compound; space group; case; experiment; theory; remark; result
orthorhombic BiPd3(100) surface; Pmma; 11.7 Å film; -; PBEsol; -; surface energy 1.1 J/m2
orthorhombic BaIn2Rh(001) surface; Cmcm; 8.0 Å film; -; PBEsol; -; calculated band gap 0.0 eV
orthorhombic ordered Sn0.125Si0.875C; Fmm2; Ge_Si center (site 1 of 3), 1 in 14; -; r2SCAN; -; "lattice constant a 6.295 Å; lattice constant b 12.61 Å; lattice constant c 8.897 Å; mean distance from the doped site to its 4 nearest neighbours 1.968 Å; change in volume per atom 0.926 %"
Cs2IrClBr5; I4mm; neutral Cs vacancy, 36-atom cell, from the pure elements; -; LDA; doubtful: it includes the strain energy of another functional's geometry; formation energy 5.6 eV
tetragonal Ge2SbSc4; I-42d; Bi_Sb center, 1 in 4; -; HSE06; -; substitution energy 0.7 eV
hexagonal Al3As2P(10-10) surface; P6_3mc; 6.9 Å film; -; MACE-MPA-0 (machine-learned potential); -; surface energy 0.6 J/m2
tetragonal BaCu2O2; I4_1/amd; -; volume 16.48 Å³/atom (diffraction); PBEsol+D3(BJ); -; volume 16 Å³/atom
Y6GaTe5; C2/m; neutral Y vacancy (site 1 of 2), 36-atom cell; -; r2SCAN; -; "mean outward shift of the defect site's first shell of neighbours 0.002 Å; largest shift of a host atom 0.123 Å"
monoclinic Co2Ni5Pd2(100) surface; C2/m; 10.2 Å film; -; r2SCAN; -; "density of states within about 0.2 eV of the Fermi level 0.975 states/eV per atom; spin polarisation near the Fermi level -69.25 %; largest spin moment on one atom 2.202 μB"
tetragonal GeRu4SnZn2; P4/mmm; -; -; r2SCAN+SOC; -; density of states within about 0.4 eV of the Fermi level 0.866 states/eV per atom
AgBiOSe; P4/nmm; (101) surface, 11.0 Å film; -; PBEsol; -; surface energy 0.7 J/m2
Cr3NAs; I4/mcm; -; -; PET-OMat-S (machine-learned potential); -; "elastic constant C44 71.21 GPa; Poisson's ratio (Hill average) 0.304; longitudinal speed of sound in a polycrystal 6.399 km/s; transverse speed of sound in a polycrystal 3.393 km/s; elastic Debye temperature 503.8 K"
cubic BiHoPd(110) surface; F-43m; 4.7 Å film; -; WC; -; calculated band gap 0.0 eV
monoclinic Mo2Se3Te3W; Cm; -; -; vdW-DF-cx; doubtful: it includes the strain energy of another functional's geometry; formation energy -0.3 eV/atom
Ta2N; P-31m; neutral H interstitial, 27-atom cell; -; r2SCAN; -; density of states within about 0.4 eV of the Fermi level 0.371 states/eV per atom
Sc2ZnGa; P4/mmm; Pb substituting for Ga, 1 in 8; -; HSE06; -; density of states within about 0.4 eV of the Fermi level 0.439 states/eV per atom
monoclinic Ba2N3Nb(001) surface; C2/c; 6.6 Å film; -; PBEsol; -; electron affinity 1.7 eV
tetragonal Co2SiZn(110) surface; P4/mmm; 7.6 Å film; -; optPBE-vdW; doubtful: it includes the strain energy of another functional's geometry; surface energy 1.8 J/m2
Ni4Au2Sn7; -; (001) film, about 8 Å thick (on the ordered crystal's own axes); -; HSEsol; -; density of states within about 0.2 eV of the Fermi level 0.490 states/eV per atom
tetragonal Al4As4GaSb; I-4m2; -; -; HSE06; -; calculated smallest direct gap 1.636 eV
tetragonal AgCu4Zn5(101) surface; P4/mmm; 11.2 Å film; -; r2SCAN; -; surface energy 1.4 J/m2
Y3Au3Ag3InGa2; Imm2; -; -; PBEsol; -; mean distance from Ga to its 8 nearest neighbours 2.900 Å
rhombohedral GaInO4Zn; R3m; Tl_Zn center, 1 in 4; undoped GaInO4Zn (R-3m): band gap 3.5 eV (single crystal); HSE06; -; "calculated widest gap near the Fermi level 2.152 eV; calculated gap between filled and empty levels 0.000 eV"
BaCu4As2; R-3m; Sn substituting for As, 1 in 8; -; r2SCAN+SOC; -; density of states within about 0.4 eV of the Fermi level 0.273 states/eV per atom
LaZn2GaAl; Imm2; (100) surface, 10.5 Å film; -; HSE06; -; work function 3.9 eV
La2NiZnO6; C2/m; neutral La vacancy, 40-atom cell; -; MS-PBEl; doubtful; calculated widest gap near the Fermi level 0.598 eV
Pt7Ag5; P2/m; -; -; EAM (force field); -; volume 15 Å³/atom
rhombohedral LiO3Re(11-20) surface; R3c; 10.1 Å film; -; r2SCAN; -; work function 4.7 eV
tetragonal Co2GeZn; P4/mmm; -; -; PBEsol; -; "elastic constant C13 162.7 GPa; elastic constant C33 238.3 GPa; elastic constant C44 108.0 GPa; Poisson's ratio (Hill average) 0.346"
tetragonal ordered Hg0.8Zn0.2S; I-4m2; -; -; SevenNet-0+D3(BJ) (machine-learned potential); -; "elastic constant C44 17.86 GPa; Poisson's ratio (Hill average) 0.401; longitudinal speed of sound in a polycrystal 3.248 km/s; transverse speed of sound in a polycrystal 1.321 km/s; elastic Debye temperature 153.1 K"
tetragonal C4NbTaTi2; I4/mmm; P_C center (next to 2 Nb, 2 Ta and 2 Ti), 1 in 16; -; HSE06; -; substitution energy 2.0 eV
orthorhombic Co8Fe2MnNi(010) surface; Cmm2; 15.7 Å film; -; r2SCAN; -; magnetic moment 2.0 μB/atom